Computed values

Rb2KNF6 in Fm-3m by HSE06 -> heat of formation -1.45 eV atom⁻¹
Cu2NiTaTi in P4/nmm, (110) biaxial strain, ε∥ = -3.6%, ε⊥ = 0 by PBEsol -> DOS near EF (about ±0.2 eV) 0.515 states/eV per atom, strain energy 54.89 meV per atom, mean biaxial stress (tension positive) -19.55 GPa
Zr5VC6 in C2/m by PET-OMat-S (machine-learned potential) -> volume per atom 12.4 Å³/atom
AuAgCs2S2 in Pmma by PBEsol -> theoretical band-gap energy 0.00 eV
SiO2 in P21/c, (001) biaxial strain, ε = -1% by PBEsol -> volume per atom 16.0 Å³/atom [experiment: unstrained SiO2 (P3221): volume 12.54 Å³/atom (diffraction)]
monoclinic Ag2CO3 by HSE06 -> minimum first-shell distance around Ag 2.201 angstrom, maximum first-shell Ag–neighbour separation r_max 2.461 angstrom
Ru4Si3Ge in R3, -2.4% [1-100] uniaxial strain by MACE-MPA-0 (machine-learned potential) -> volume per atom 13.4 Å³/atom
Ga4InP2As3 in Imm2, (001) biaxial strain, ε = -1.5% by r2SCAN -> conduction-band effective mass 0.08 mₑ